Calculated properties

Crystal  Symmetry  Method  Mean atomic volume [A^3/atom]  lab value
orthorhombic PuReB2  Pnma  r2SCAN  12.7  -
Sr2Cu4Ge3Si  P-4m2  r2SCAN  18.1  -
ZrVAs  P21/m  r2SCAN  16.7  -
monoclinic Zn2GaAl8  C2/m  r2SCAN  15.8  -
orthorhombic ordered Ba0.375Sr0.375Ca0.25  Pmmm  r2SCAN  55.7  -
SrCaAu2  P4/mmm  r2SCAN  25.5  -
hexagonal Ni2Zn3In  P6/mmm  r2SCAN  14.2  -
monoclinic Cs2MgU2Se6  C2/m  r2SCAN+rVV10  33.8  -
orthorhombic HfRh4Si2  Pnma  r2SCAN  14.1  -
cubic EuS  Pm-3m  r2SCAN  23.0  EuS (Fm-3m): volume 26.58 Å³/atom (diffraction)
rhombohedral Ba2Mg6PdGa  R-3m  r2SCAN  28.2  -
orthorhombic TlIn2F7  Cmmm  r2SCAN  15.3  -
tetragonal CaInP  P4/nmm  r2SCAN+rVV10  25.4  -
tetragonal CaCeN2  I41/amd  r2SCAN  15.6  -
rhombohedral Zr2CBi  R3m  r2SCAN  18.8  -
rhombohedral AcAlF6  R-3m  r2SCAN  12.2  -
tetragonal MgNiAl5  P4/mmm  r2SCAN  16.1  -
tetragonal HfCrIn5  P4/mmm  r2SCAN  22.3  -
PbTe2  Pnnm  r2SCAN+rVV10  38.3  -
monoclinic Ba2CaFeV2F14  C2/c  r2SCAN+U  13.8  -
monoclinic ScNiAl3  P21/m  r2SCAN  16.1  -
Tl2MgMnCl6  P21/c  r2SCAN+U+rVV10  24.4  -
orthorhombic Ba(SeH)F  Amm2  r2SCAN  21.5  -
orthorhombic CuInSb2S5  Cmc21  r2SCAN  22.3  -